Q: What does HSE06 give for the (001) face of Ca2ScO3 (Immm, #71) (9.9 Å film)?
A: The density of states within about 0.2 eV of the Fermi level is 0.207 states/eV per atom.

Q: What does SevenNet-0 (machine-learned potential) give for U4ReOsAl6 (P-3m1, #164) (remark: doubtful: the cell and its end members may not have kept one structure)?
A: The energy of mixing from U2OsAl3 and U2ReAl3 in the P63/mmc structure is 1.944 meV/atom.

Q: What does PBEsol give for S substituting for O (2-fold site) in MgVO3 (Cmcm) (1 in 24)?
A: The substitution energy is 3.47 eV.

Q: What does r2SCAN+D3(BJ)-ATM give for the (11-20) face of Zn4SSe3 (P3m1, #156) (9.8 Å film)?
A: The electron affinity is 3.42 eV.

Task: estimate the rVV10 result for a sheet of CrI3 (R-3) (2 layers).
Answer: electron affinity 4.68 eV

Task: estimate the MACE-MPA-0 (machine-learned potential) result for Ga_Al (next to 3 As and 1 Sb) in In5Al2As4Sb3 (Cm, #8) (1 in 6).
Answer: substitution energy 0.09 eV

Task: estimate the PBEsol result for the (100) surface of Zn2Ga2Al3 (C2/m) (22.8 Å film).
Answer: work function 4.27 eV

Task: estimate the HISS result for I substituting for Te (site 1 of 4) in HfZrTa2Te8 (P-3m1) (1 in 24).
Answer: density of states within about 0.4 eV of the Fermi level 0.362 states/eV per atom

Task: estimate the HISS+SOC result for Sn_Si (site 5 of 8) in GeSi8C (Cm, #8) (6.25% Sn) (remark: doubtful: the cell isn't fully relaxed).
Answer: computed widest gap near the Fermi level 0.580 eV and computed gap between filled and empty levels 0.580 eV

Task: estimate the r²SCAN result for a (10-10) film of Zr6CO2 (about 15 Å thick (on the ordered crystal's own axes), with N for the outermost O).
Answer: density of states within about 0.2 eV of the Fermi level 0.731 states/eV per atom

Task: estimate the r²SCAN result for CaRuBi2O8 (P2/m).
Answer: lattice constant a 4.887 Å, lattice constant b 6.762 Å and lattice constant c 4.925 Å

Task: estimate the r²SCAN result for C_i[0] in Ca3Ag2Al7 (R-3m, #166) (48-atom cell).
Answer: largest shift of a host atom 0.616 Å

Task: estimate the SevenNet-l3i5+D3(BJ) (machine-learned potential) result for As substituting for Se (site 3 of 4) in RbSb2Se4 (P-1) (1 in 24) (remark: doubtful: it relaxed to a cell whose proportions differ from the given one's by over 8%).
Answer: substitution energy 1.27 eV

Task: estimate the SevenNet-l3i5 (machine-learned potential) result for the (100) face of ZrNi2Si2 (I4/mmm, #139) (11.2 Å film).
Answer: surface energy 1.70 J/m²

Task: estimate the HSE06 result for the (100) face of Mg2MnSe3 (Imm2, #44) (6.3 Å film) (remark: not the ground state).
Answer: electron affinity 3.22 eV

Q: What does r²SCAN give for In substituting for Au in Ca2AuCu3Ge4 (P-4m2) (1 in 4)?
A: The density of states within about 0.4 eV of the Fermi level is 0.350 states/eV per atom.

Q: What does HSE06 give for Ge substituting for Al in NbCo3Ni3Al (Amm2) (1 in 4) (remark: doubtful: the cell isn't fully relaxed)?
A: The substitution energy is 0.80 eV.

Q: What does r²SCAN give for Sr_Ca (4-fold site) in Ca5Sn3H (Fmmm, #69) (1 in 20)?
A: The substitution energy is 0.22 eV.

Task: estimate the r²SCAN result for Ni_Ir in LaIrAl2 (R3m, #160) (1 in 16).
Answer: substitution energy 1.27 eV

Q: What does LDA give for K_Na in NaAgF6 (R-3, #148) (1 in 4)?
A: The substitution energy is -0.44 eV.

Q: What does PET-OMat-S (machine-learned potential) give for the (100) face of Co2Ge3O8 (C2/m, #12) (14.3 Å film)?
A: The surface energy is 0.47 J/m².

Task: estimate the rVV10 result for a two-dimensional (2D) nanosheet of Bi5SbSe2Te7 (Cm, #8) (2 layers) (remark: doubtful).
Answer: electron affinity 4.87 eV

Task: estimate the MACE-MPA-0 (machine-learned potential) result for Zr4Zn2InGa (Cmmm).
Answer: volume 19.5 Å³ per atom

Q: What does vdW-DF3-opt1 give for Al_Nb in Nb (niobium metal) (1 in 32)?
A: The density of states within about 0.4 eV of the Fermi level is 1.284 states/eV per atom.

Q: What does TASK give for pyroxene-type iron metagermanate?
A: The density of states within about 0.4 eV of the Fermi level is 0.140 states/eV per atom, the spin polarisation near the Fermi level is -94.41 % and the largest spin moment on one atom is 3.752 μB.

Task: estimate the PBEsol result for O_i[0] in La4Zn2In (R-3m, #166) (28-atom cell).
Answer: largest shift of a host atom 1.088 Å

Task: estimate the HSE06 result for P_Ge in post-perovskite magnesium metagermanate (Cmcm, #63) (1 in 6).
Answer: computed widest gap near the Fermi level 4.042 eV and computed gap between filled and empty levels 0.000 eV
As measured, undoped MgGeO3 (Pbca) has an optical gap of 5.68 eV (polycrystal, 295 K, diffuse reflectance).

Q: What does PBE0 give for Sb_P in RbPS3 (Immm, #71) (1 in 8)?
A: The computed widest gap near the Fermi level is 3.414 eV and the computed gap between filled and empty levels is 3.414 eV.

Q: What does LDA give for PbSnSe3 (C2, #5)?
A: The density of states within about 0.4 eV of the Fermi level is 0.268 states/eV per atom.

Task: estimate the PET-OMat-S (machine-learned potential) result for Ir3RhCo4 (R3m, #160).
Answer: elastic constant C44 106.0 GPa, Poisson's ratio (Hill average) 0.274, longitudinal speed of sound in a polycrystal 5.367 km/s, transverse speed of sound in a polycrystal 2.993 km/s and elastic Debye temperature 422.6 K

Task: estimate the LDA result for H2MgHgO2F2 (Pm).
Answer: transverse speed of sound in a polycrystal 1.988 km/s and elastic Debye temperature 310.6 K

Q: What does DD-r2SCANH give for Te_i[0] in CsRbTeSe (P3m1, #156) (36-atom cell)?
A: The computed widest gap near the Fermi level is 2.172 eV and the computed gap between filled and empty levels is 2.172 eV.